## ZnHgPb₈Se₈Te₂ (space group Amm2)
r2SCAN results
remark: doubtful: the cell and its end members may not have kept one structure
energy of mixing ΔE_mix (reference states: HgPb₄Se₄Te and ZnPb₄Se₄Te, both in space group I4mm): -0.010 meV atom⁻¹

## Ta4Mo (space group I4/m)
PBEsol results
ΔHf: -0.09 eV per atom

## Ag₄Al₅ (space group P1̄), (100) facet, 16.1 Å thick film
PBEsol results
electronic density of states near the Fermi level (within about 0.2 eV): 0.303 states/eV per atom

## LuScInF₇ (space group Immm)
B3LYP results
strong optical absorption onset E_onset at 10 μm⁻¹: 5.989 eV
reflectance R at λ = 589 nm: 5.683 %
589 nm refractive index: 1.626
extinction coefficient at 589 nm: 0.000
193 nm refractive index: 2.259
extinction coefficient at 193 nm: 0.480

## TiS₂ (space group I4₁/amd)
PBEsol results
unit cell dimension a: 6.798 Å
c: 9.606 Å

## Pt₃B (space group P222₁), substitutional Ga impurity at the B site (GaB), on 1 of 8 sublattice sites
HSE06 results
remark: doubtful: it includes the strain energy of another functional's geometry
substitution energy: 0.81 eV

## Ca₃Ni₂Ga₃ (space group C2/m)
r2SCAN results
electronic density of states near the Fermi level (within about 0.2 eV): 0.476 states/eV per atom

## Mo3Co2N (space group P4132)
PBEsol+DMFT results
maximum dynamically screened moment of a d shell in the paramagnetic state: 0.523 μ_B
highest instantaneous on-site magnetic moment of the d electrons: 1.754 μ_B

## Zr₂Ti₂CrN₅ (space group I4mm), (110) facet, 4.4 Å thick film
r2SCAN results
remark: not the ground state
total magnetic moment per atom: 0.31 μB/atom

## MgZnSiO₄ (space group P2/m)
PBEsol results
Debye temperature derived from elastic moduli: 689.6 K

## RuInI₆ (space group C2)
N12-SX results
total magnetic moment per atom: 0.12 μB/atom

## Y₄Hf₃O₁₂ (space group P1̄)
SevenNet-l3i5+D3(BJ) (machine-learned potential) results
bulk modulus K: 167 GPa

## MoCr₈ (space group I4/mmm), (101) facet, 8.1 Å thick film
v2-sregTM results
electronic density of states near the Fermi level (within about 0.2 eV): 1.025 states/eV per atom

## Rb2PdI6 (space group I4/m), (101) surface, 12.7 Å film
BLYP results
electron affinity χ: 4.88 eV

## In₄GaAl₂As₇ (space group R3m), neutral As-on-In antisite defect (AsIn) (site 2 of 4), 42 atoms per supercell, pure elements as reference
HSE06 results
remark: doubtful: it includes the strain energy of another functional's geometry
ΔEf: 2.05 eV

## Sr₂Pb₄TeSe₅ (space group C2/m)
r2SCAN results
V/N: 31.0 Å3/atom

## CoPt (space group P1̄)
PBEsol results
electronic density of states near the Fermi level (within about 0.4 eV): 1.125 states/eV per atom
near-EF spin polarization: -52.54 %
max. atomic spin moment ms: 1.867 μ_B
experimental value: CoPt (P4/mmm): ordered moment 1.7 μB (for Co, on a powder)

## MoPd₁₂ (space group Im3̄)
vdW-DF-C09 results
electronic density of states near the Fermi level (within about 0.4 eV): 1.210 states/eV per atom

## Ca₂MgO₃ (space group Immm)
HSEsol results
calculated E_gap: 5.76 eV

## AgSnSb (space group P3m1)
LDA results
electronic density of states near the Fermi level (within about 0.4 eV): 0.457 states/eV per atom

## Sc₄SbS₃ (space group P6₃/mmc), substitutional Mn impurity at the Sb site (MnSb), on 1 of 6 sublattice sites
r²SCAN+rVV10 results
remark: doubtful: it includes the strain energy of another functional's geometry
substitution energy: 2.83 eV

## MgHgSe₂ (space group P2₁/m)
r2SCAN results
unit cell dimension a: 4.045 Å
unit-cell edge length b: 6.864 Å
c: 7.131 Å

## Hf2RuSi2 (space group P4/mbm), neutral Hf vacancy, 30-atom cell
HSE06 results
electronic density of states near the Fermi level (within about 0.4 eV): 0.301 states/eV per atom

## ScGe, thin (001)-oriented layer, thickness ≈ 10 Å, Y substituted for the outermost Sc
r2SCAN results
calculated E_gap: 0.00 eV

## V₁₂MnAl₃ (space group Pmmm)
r²SCAN+rVV10 results
electronic density of states near the Fermi level (within about 0.4 eV): 1.077 states/eV per atom

## Ni₃Sb₂As₂ (space group P2₁/c), substitutional Co impurity at the Ni site (CoNi) (8-fold site), on 1 of 12 sublattice sites
PBEsol results
substitution energy: 0.10 eV

## HfZr₃N₂ (space group Cmmm), substitutional Mo impurity at the Hf site (MoHf), on 1 of 4 sublattice sites
r²SCAN+SOC results
substitution energy: 1.55 eV

## HfTi₂Rh₄In (space group C2/m)
r2SCAN results
remark: doubtful: the cells may differ in a second way, such as a distortion that only some of them made, so their differences needn't come from the stated change
unit cell dimension a: 8.116 Å
unit-cell edge length b: 4.275 Å
c: 8.157 Å

## Ru₂Rh₂NiAl₅, thin (110)-oriented layer, thickness ≈ 8 Å, Pt substituted for the outermost Ru
optB86b-vdW results
WF: 5.05 eV

## Pd8AuIn2 (space group C2/m), (001) surface, 12.1 Å film
SG4 results
remark: doubtful: it includes the strain energy of another functional's geometry
surface energy: 1.67 J/m²

## MgCu₄P₂ (space group P4₂/mnm), (001) facet, 9.3 Å thick film
HSEsol results
WF: 5.12 eV

## mcbirneyite (Cu₃V₂O₈), substitutional Au impurity at the Cu site (Au_Cu) (4-fold site), on 1 of 6 sublattice sites
HSE06 results
calculated maximum gap around the Fermi energy: 2.116 eV
calculated energy gap between occupied and unoccupied states: 0.419 eV
net spin magnetic moment per cell: 4 μ_B
max. atomic spin moment ms: 0.754 μ_B
experimental value: undoped Cu3V2O8 (P-1): band gap 2.18 eV (powder, diffuse reflectance)